DFT-HSE06 run on calcite-type AlBO₃ finished: calculated lowest direct band-gap energy E_dir = 7.936 eV
DFT-r2SCAN run on TaMnCoAl (space group F-43m), -0.75% uniaxial strain along [110] finished: calculated lowest direct band-gap energy E_dir = 0.482 eV
B3LYP run on Na2La2Si3O10 (space group I4/mmm), -0.8% biaxial strain in the (001) plane finished: calculated lowest direct band-gap energy E_dir = 5.699 eV
DFT-PBE run on Sb2Se2Te (space group R-3m), +3% biaxial strain in the (0001) plane, other dimensions held finished: calculated lowest direct band-gap energy E_dir = 0.201 eV
optB86b-vdW run on SiO₂ (space group Fddd) finished: calculated lowest direct band-gap energy E_dir = 5.613 eV; vs lab value: SiO2 (P42/mnm): optical gap 8.75 eV (single crystal, 290 K, optical absorption threshold)
HSE06@PBE run on orthorhombic ZnGeN2 (space group Pna21) finished: calculated lowest direct band-gap energy E_dir = 3.260 eV; vs lab value: band gap 3.4 eV (direct)
HSE06@PBE run on ordered Cd₀.₇₅Hg₀.₂₅Te (space group Pm), -1.5% uniaxial strain along [010] finished: calculated lowest direct band-gap energy E_dir = 0.853 eV; vs lab value: Cd0.75Hg0.25Te (alloy, F-43m): optical gap 1.03 eV (film, electrodeposited, annealed at 300 C, optical absorption)
DFT-r2SCAN run on Ba₂TiPbO₆ (space group Amm2), -0.75% biaxial strain in the (001) plane finished: calculated lowest direct band-gap energy E_dir = 1.644 eV